First-principles data

With PBEsol, we obtain for Ga7AlP6Sb2 in #6 (-3% biaxial strain parallel to (001)) a computed VBM–CBM gap of 0.0 eV.
Calculations on Pt3Pd5Si8 in Pm with r2SCAN yield a computed VBM–CBM gap of 0.0 eV.
With LDA, we obtain for PbGeBi2 in #160 a computed VBM–CBM gap of 0.0 eV.
As measured, CuGaSeTe (I-42d) has a band gap of 1.5 eV (film, optical transmittance and reflectance). Calculations on CuGaSeTe in Cm with PBE+SOC yield a computed VBM–CBM gap of 0.0 eV.
Calculations on TmYAg2 in #225 (-1.5% biaxial strain parallel to (111)) with PW91 yield a computed VBM–CBM gap of 0.0 eV.
With HSE06, we obtain for CsCuH2O2 in #5 a computed VBM–CBM gap of 4.1 eV.
Calculations on SnPdS2 in Imma with r2SCAN (remark: doubtful: the gap is so narrow that the bands may be crossed or inverted) yield a computed VBM–CBM gap of 0.1 eV.
Experimentally, ZrSiO4 (I41/amd) at ambient pressure has a band gap of 7.1 eV (estimate from synchrotron-excited luminescence spectra). With GLLB-SC, we obtain for ZrSiO4 in #65 (external pressure of 6 GPa) a computed VBM–CBM gap of 4.0 eV.
With r2SCAN, we obtain for Zr2TiGeO8 in Cm (at 5 GPa) a computed VBM–CBM gap of 3.7 eV.
Calculations on Li2TaNbO6 in #146 with GLLB-SC yield a computed VBM–CBM gap of 6.0 eV.
Calculations on Ba2HfZrO6 in #123 (at the lattice parameters of Sr2HfZrO6) with PBEsol yield a computed VBM–CBM gap of 3.4 eV.
With HSE06, we obtain for KBiHf2O6 in #38 (+2.4% biaxial strain parallel to (001)) a computed VBM–CBM gap of 4.7 eV.
With PBEsol, we obtain for PbSi3C2Ge2 in #8 a computed VBM–CBM gap of 0.0 eV.
Calculations on ScCu2InO4 in #12 with GLLB-SC yield a computed VBM–CBM gap of 2.7 eV.
When Ga0.75Al0.25As (alloy, F-43m) is measured, the band gap is 1.81 eV (film, 300 K, direct, reflectivity). Calculations on Ga3AlAs4 in #25 (uniaxially strained by +3% along [100]) with PBE yield a computed VBM–CBM gap of 0.3 eV.
With LDA, we obtain for GaBPSb in #156 a computed VBM–CBM gap of 0.6 eV.
Calculations on Zr2V3W4Mo in #35 (uniaxially strained by +2% along [010]) with LAK yield a computed VBM–CBM gap of 0.0 eV.
When SiO2 (amorphous, fused silica) at ambient pressure is measured, the band gap is 9.0 eV (298 K). With LDA, we obtain for SiO2 in #180 (external pressure of 2.5 GPa) a computed VBM–CBM gap of 7.1 eV.
With r2SCAN, we obtain for Ga2AlAs3 in #156 a computed VBM–CBM gap of 1.2 eV.
With LDA, we obtain for VAl in #123 a computed VBM–CBM gap of 0.0 eV.
With r²SCAN+rVV10, we obtain for Ni2Cu2CdGe in #187 a computed VBM–CBM gap of 0.0 eV.
Experimentally, GaP (F-43m) has a band gap of 2.27 eV (zincblende, 300 K). With LDA, we obtain for GaP a computed VBM–CBM gap of 1.4 eV.
Calculations on Ga3AlP4 in #38 (-1.5% biaxial strain parallel to (001)) with PBE0@PBE yield a computed VBM–CBM gap of 2.8 eV.
Calculations on GeO in #64 with HSEsol yield a computed VBM–CBM gap of 2.7 eV.
In experiments on ScPb2NbO6 (alloy, Pm-3m), the band gap is 3.2 eV (optical absorption edge). Calculations on ScPb2NbO6 in #38 with PBEsol yield a computed VBM–CBM gap of 2.7 eV.
With HSE06@PBE, we obtain for MgPbO2 in #129 a computed VBM–CBM gap of 2.8 eV.
Calculations on AlGeN2 in #194 (at the lattice parameters of GaGeN2) with PBEsol yield a computed VBM–CBM gap of 0.0 eV.
Calculations on cubic perovskite AlBiO3 in #221 with HSE06 yield a computed VBM–CBM gap of 2.7 eV.
With PBE0, we obtain for Al4PSb3 in Pmm2 (+2% biaxial strain in the (001) plane, other dimensions held) a computed VBM–CBM gap of 2.0 eV.
With PBE, we obtain for a sheet of PtSe2 (+1.2% biaxial strain in its plane) a computed VBM–CBM gap of 1.3 eV.
Calculations on InGa5P6 in #8 (sheared by +1.2% between the [100] and [001] axes) with HSE06@PBE yield a computed VBM–CBM gap of 1.8 eV.
Calculations on Pb2ZrSnO6 in #160 (external pressure of 5 GPa) with PBE yield a computed VBM–CBM gap of 3.0 eV.